Computed values

Crystal	Symmetry	Case	lab value	Theory	Remark	Result
orthorhombic CdBe4SSe4	#44	-	-	PBE	-	lattice constant a 3.738 Å; lattice constant b 18.75 Å; lattice constant c 5.367 Å
trigonal SnGe5 (tin germanide)	#156	(11-20) facet, 8.4 Å thick hydrogen-passivated film	-	PBE+D3	-	electron affinity 3.84 eV
monoclinic Cs2O6BrCl	#8	-	-	MACE-MPA-0 (machine-learned potential)	without LO-TO splitting	highest zone-center phonon 921 cm-1
hexagonal gallium nitride	-	neutral gallium-site vacancy (VGa), in the nitrogen-rich limit, using a cell of 36 atoms	-	PBEsol	doubtful	formation energy 6.45 eV
HfRh3	Pm-3m	-	-	PBE	-	density of states within about 0.2 eV of the Fermi level 0.905 states/eV per atom; mean Fermi velocity 4.199 10⁵ m/s
molybdenum ditelluride	-	ultrathin sheet	-	PBE	-	electron affinity 3.20 eV
orthorhombic GeSi2O6	#21	-	-	PBEsol	-	electron effective mass 0.54 m_e
monoclinic Ga3Se2S	#8	ultrathin sheet, 2L	-	HSE06@PBE	doubtful	electron affinity 3.83 eV
In4Te2SeS	Cm	-	-	r2SCAN+D3(BJ)	doubtful: it includes the strain energy of another functional's geometry	formation energy -0.54 eV/atom
tetragonal Fe-Co-Ni compound Fe2CoNi	#123	-	-	LDA	doubtful: it includes the strain energy of another functional's geometry	formation energy 0.10 eV/atom
hexagonal NbW2CN2	#187	(11-20) facet, t_film = 7.2 Å	-	PBE	-	work function 4.58 eV
AlB2-type chromium diboride	-	(11-20) facet, t_film = 5.9 Å	-	PBEsol	-	surface energy 2.76 J/m2
tetragonal silver oxide	#134	-0.8% biaxial strain in the (001) plane	unstrained Ag2O (Pn-3m): band gap 1.4 eV (direct, approximate)	mBJ	-	theoretical widest gap near the Fermi level 0.533 eV; theoretical gap between filled and empty levels 0.533 eV
orthorhombic GeAsSe	#52	ultrathin sheet, 3L	-	LDA	-	cleavage energy 0.27 J/m2
Pt2PbO4	P-1	Cu substituting for Pt (site 3 of 4), 1 in 8	-	PBEsol	-	density of states within about 0.4 eV of the Fermi level 0.349 states/eV per atom
trigonal magnesium tin nitride	#156	(11-20) facet, t_film = 5.1 Å	-	PBEsol	-	surface energy 1.49 J/m2
hexagonal Ti-Ga compound Ti2Ga	#194	(10-10) facet, t_film = 7.8 Å	-	PBEsol	-	work function 3.93 eV
ScSbSe2Te	R3m	sheet, 1 layer	-	PBE+D3(BJ)	doubtful	ionization potential 5.57 eV
rutile-type tungsten dioxide	-	(001) facet, t_film = 9.3 Å	-	PBE	doubtful: it includes the strain energy of another functional's geometry	surface energy 1.55 J/m2
trigonal ordered Ga0.75Al0.25As	#156	neutral gallium-site vacancy (VGa) (site 1 of 3), 32-atom supercell, referenced to the pure elements	-	optB88-vdW	doubtful: it includes the strain energy of another functional's geometry	formation energy 3.00 eV
rhombohedral GaInPSb	#160	(11-20) facet, t_film = 4.2 Å	-	PBE	doubtful: it includes the strain energy of another functional's geometry	surface energy 0.38 J/m2
cubic ordered In0.5Ga0.5	#221	-	-	r2SCAN	-	volume 22.5 Å³/atom
hexagonal Ca3S2Se	#187	-	-	PBEsol	-	volume 23.5 Å³/atom
rhombohedral bismuth telluride	#166	ultrathin sheet, 1L	-	PBE+D3(BJ)	-	cleavage energy 0.46 J/m2
zinc-blende BP	F-43m	(110) surface, 9.6 Å film	bulk BP (F-43m): band gap 2.0 eV (300 K)	r2SCAN	-	theoretical band gap 0.75 eV
monoclinic Pt-Cu compound PtCu5	#12	(010) facet, t_film = 11.8 Å	-	PBE	-	theoretical band gap 0.00 eV
WMoSe3Te	P3m1	V substituting for Mo, 1 in 4	-	SevenNet-0 (machine-learned potential)	doubtful: it includes the strain energy of another functional's geometry	substitution energy 0.03 eV
orthorhombic ordered Al0.75In0.25N	#65	-	-	PBE	-	density 5.411 g/cm³; mean distance to the nearest neighbour 2.083 Å; lattice constant a 6.038 Å; lattice constant b 8.520 Å; lattice constant c 3.004 Å; mean distance from Al to its 6 nearest neighbours 2.100 Å
magnesium alanate	-	cadmium replacing aluminum (CdAl) in a sheet, site fraction 1/8	-	PBEsol	doubtful	electron affinity 5.74 eV
Mg2SnS3	Immm	(010) surface, 8.2 Å film	-	PBE	-	ionization potential 4.58 eV
orthorhombic InAlPAs	#31	-	-	SevenNet-0 (machine-learned potential)	-	bulk modulus 63 GPa
cubic Na3AsSe3	#198	silicon replacing arsenic (SiAs), site fraction 1/4	-	PBE+D3	-	net spin moment of the cell 1 μB; largest spin moment on one atom 0.443 μB